DFT results

At the PET-OMat-S (machine-learned potential) level, the (0 0 1) facet of stolzite (lead tungstate) (12.2 Å film) shows a γ_surf of 0.22 J m⁻².
At the r²SCAN0 level, antiperovskite Sr3NSb (space group Pm-3m) shows a calculated band gap of 1.93 eV. In the lab, Sr3NSb (Pm-3m) shows a band gap of 1.15 eV (powder, diffuse reflectance).
According to PBEsol, Al4CuPt3 (space group R3) (remark: doubtful) has a DOS within ~0.4 eV of EF of 0.220 states/eV per atom.
At the r²SCAN+rVV10 level, a lead atom occupying an indium lattice site in ordered In0.5Al0.5N (space group I-42d) (1 in 8) (remark: doubtful: it includes the strain energy of another functional's geometry) shows a substitutional energy of 2.48 eV.
At the revPBE level, Sc5Si3 (space group P63/mcm) shows a DOS within ~0.4 eV of EF of 0.698 states/eV per atom.
According to PBEsol, CrF6Rb2 (space group Fm-3m) has a largest on-site spin moment of 1.884 μB.
At the PET-OMat-S (machine-learned potential) level, BaMg2Tl (space group Fm-3m) shows a ΔHf of -0.11 eV/atom.
At the LDA level, rhombohedral CrCl3 (space group R-3) shows an atomic volume of 20.3 Å^3/atom. Experimentally, CrCl3 (P3212) has a volume of 22.60 Å³/atom (diffraction).
At the PBEsol level, the (0 0 1) facet of cubic scandium dodecaboride (11.1 Å film) shows a DOS within ~0.2 eV of EF of 0.157 states/eV per atom.
According to PBEsol, Na2NbO6Ta (space group P4/mmm) has an atomic volume of 12.3 Å^3/atom.
According to HSE06@PBE, Ga2In2Se3Te (space group P3m1) has a calculated largest gap near EF of 0.749 eV and a calculated energy of the lowest unoccupied state relative to the highest occupied state of 0.749 eV.
According to PET-MAD-S 1.6 (machine-learned potential), the (1 1 0) facet of copper monotelluride (CuTe) (space group Fm-3m) (3.8 Å film) has a γ_surf of 0.41 J m⁻².
According to PBEsol, neutral titanium on the strontium site in CaO6SrTi2 (space group I-42m) (40-atom cell) has an average outward movement of the atoms coordinating the defect site of -0.094 Å and a largest displacement of a host atom of 0.441 Å.
At the PET-OMat-S (machine-learned potential) level, the (110) surface of TaC (space group F-43m) (6.7 Å film) shows a γ_surf of 2.04 J m⁻². In the lab, TaC (phase not stated) shows a mean surface energy of 1.29 J/m² (1373 K).
At the PBE level, 1T-niobium diselenide shows a DOS within ~0.2 eV of EF of 0.549 states/eV per atom and a mean Fermi velocity ⟨vF⟩ of 5.116 10⁵ m/s.
According to LDA, a freestanding sheet of boron nitride (BN) (space group Fmm2) (1 layer) has an electron affinity (EA) of 1.58 eV. When BN (cubic, F-43m) is measured, the electron affinity is -0.3 eV.